DFT results

crystal & symmetry & system & method & V/N [A^3/atom] & observed \\
\hline
Ba3PCl3 & No. 221 & - & PET-OMat-S (machine-learned potential) & 38 & - \\
Y2ScInN4 & Cmmm & -1.2% biaxial strain in the (001) plane & PET-OMat-S (machine-learned potential) & 13 & - \\
Ag4Mg2LaSr5 & No. 139 & - & r²SCAN & 31 & - \\
Hg2GeSiBi4 & No. 82 & - & LDA & 33 & - \\
CuHg2SbS4 & No. 121 & - & r²SCAN & 25 & - \\
PtTe2 (platinum ditelluride) & No. 164 & -1.6% biaxial strain parallel to (0001) & rSCAN & 26 & unstrained PtTe2 (P-3m1): volume = 24.43 Å³/atom (diffraction) \\
Rb2AgRhF6 & Fm-3m & - & MACE-MPA-0 (machine-learned potential) & 17 & - \\
Al3GaAs4 & No. 156 & - & PET-MAD-S 1.6 (machine-learned potential) & 23 & - \\